crystal, space group, measured, theory, result
HfSn4S10, P-3m1, -, LDA, orientationally averaged effective hole mass (harmonic average) 0.923 m_0
AgSbS2, R-3m, AgSbS2 (C2/c): volume = 23.17 Å³/atom (diffraction), PET-MAD-S 1.6 (machine-learned potential), mean atomic volume 21.3 A^3/atom